First-principles data

Task: estimate the MACE-MPA-0 (machine-learned potential) result for tetragonal BaCaTiO4 [I4mm].
Answer: lowest ω_opt(Γ) (< 0 if imaginary) -93.83 cm⁻¹

Task: estimate the PBEsol result for orthorhombic CoAg [Cmmm].
Answer: magnetic moment 0.83 Bohr magnetons per atom

Q: What does PET-OMat-S (machine-learned potential) give for cubic CoCu [Pm-3m] (remark: without LO-TO splitting)?
A: The highest optical phonon frequency at Γ is 266 cm⁻¹.

Task: estimate the MACE-MPA-0 (machine-learned potential) result for hexagonal LiZnC12 [P6/mmm] (ε_biax = -1.6% in the (11-20) plane) (remark: doubtful: it relaxed to a cell whose proportions differ from the given one's by over 8%).
Answer: total energy per atom referenced to zero strain 6.518 meV per atom and avg. in-plane stress (+ = tension) -5.528 GPa

Q: What does WC give for tetragonal ZnGa4 [P4/nbm]?
A: The calculated band gap Eg is 0.00 eV.

Task: estimate the HSE06 result for orthorhombic SrY2CoO5 [Immm] (ferromagnetically ordered).
Answer: largest atomic spin magnetic moment 2.440 μB

Q: What does PBE+SOC give for orthorhombic SrCa3Si8 [C222] (ε_[010] = -2.4%, uniaxial)?
A: The near-Fermi-level density of states (DOS, window half-width ≈ 0.4 eV) is 0.290 states/eV per atom.

Q: What does LDA give for Si5GeN8 [Pm] (+2.4% uniaxial strain along [010])?
A: The calculated band gap Eg is 3.45 eV.

Task: estimate the rev-vdW-DF2 result for Si2CSn [R3m] (at 4 GPa).
Answer: average volume per atom 16.1 Å3/atom

Task: estimate the HSE06 result for orthorhombic Rb2Au2Hf2PN3 [Fmm2].
Answer: calculated band gap Eg 1.19 eV

Q: What does PBE+D3 give for rhombohedral CdInAlO4 [R3m] (ε_[0001] = +2%, uniaxial)?
A: The calculated band gap Eg is 0.80 eV.

Q: What does PBE give for norsethite BaMgC2O6 [R-3m] (initial space group R32)?
A: The average volume per atom is 12.6 Å3/atom.
When it is measured, the volume is 12.21 Å³/atom (diffraction).

Q: What does PBEsol give for cubic CuCd3 [Pm-3m]?
A: The average volume per atom is 17.8 Å3/atom.

Q: What does LDA give for defect chalcopyrite zinc gallium telluride?
A: The calculated minimum direct energy gap is 0.862 eV.
In the lab, ZnGa2Te4 (I-4) shows a band gap of 1.35 eV (defect chalcopyrite, 298 K).

Task: estimate the WC result for orthorhombic Ba2ZnS3 [Pnma] (ε_biax = -0.5% in the (001) plane).
Answer: harmonic mean of the directional hole effective masses 0.670 m_0, total energy per atom referenced to zero strain 0.340 meV per atom and avg. in-plane stress (+ = tension) -0.453 GPa

Task: estimate the GW (G0W0@PBE) result for tetragonal AlBN2 [P-4m2] (ε_biax = +2% in the (110) plane).
Answer: calculated band gap Eg 4.36 eV

Q: What does optB88-vdW give for monoclinic Ge2Bi2Te5 [Cm] (remark: without LO-TO splitting)?
A: The highest optical phonon frequency at Γ is 158 cm⁻¹.

Task: estimate the r2SCAN result for LuTaO4 [P-4m2] (remark: doubtful).
Answer: me* 0.74 m_0

Q: What does r2SCAN give for monoclinic Mo2SiGe3 [Pm] (under an applied pressure of 5 GPa)?
A: The maximum distance from Ge to its first-shell neighbors is 3.049 Å and the ΔV/V0 is -2.597 %.

Q: What does PBE give for orthorhombic GaAl3PSbAs2 [Amm2]?
A: The average volume per atom is 24.4 Å3/atom.

Task: estimate the PBE+D3(BJ) result for rhombohedral InGa2AlSe6 [R3] (remark: doubtful).
Answer: near-Fermi-level density of states (DOS, window half-width ≈ 0.2 eV) 0.014 states/eV per atom

Task: estimate the PET-MAD-S 1.6 (machine-learned potential) result for rhombohedral Ti3W3Sb2 [R32] (remark: without LO-TO splitting).
Answer: highest optical phonon frequency at Γ 297 cm⁻¹

Q: What does AM05 give for NbSiC2 [P3m1]?
A: The calculated band gap Eg is 0.00 eV.

Task: estimate the WC result for fcc nickel.
Answer: magnetic moment 0.64 Bohr magnetons per atom
When it is measured, the saturation moment per atom is 0.615 μB.